## β-silver bismuth selenide, pressurized to 3 GPa
WC results
remark: doubtful: the gap is so narrow that the bands may be crossed or inverted
calculated smallest direct gap: 0.853 eV

## Cu3VSSe3 [R3m]
BLYP results
calculated smallest direct gap: 1.179 eV

## monoclinic ZnSr2NSb [P2_1/m, #11]
PBEsol results
calculated smallest direct gap: 0.743 eV

## monoclinic LiCsTeBr4Cl2 [C2, #5], pressurized to 8 GPa
TASK results
calculated smallest direct gap: 2.910 eV

## monoclinic C12H8AgN5O3 [C2, #5]
HSE06+D3(BJ) results
calculated smallest direct gap: 3.330 eV
hole mass (harmonic mean over directions): 4.119 m_e

## triclinic Ga3AlAu4Te8 [P1, #1], in the unit cell of Ag4AlGa3Te8
HSE06 results
calculated smallest direct gap: 1.090 eV

## wurtzite aluminium phosphide [P6_3mc, #186], biaxial ε∥ = -1.5%, (0001) plane
GW (G0W0@PBEsol) results
calculated smallest direct gap: 3.557 eV
measured: unstrained AlP (F-43m): smallest direct gap 3.62 eV

## monoclinic C10H4N4S4 [P2_1/c, #14]
DD-RSH-CAM results
calculated smallest direct gap: 3.533 eV
measured: optical gap 2.61 eV (powder, diffuse reflectance)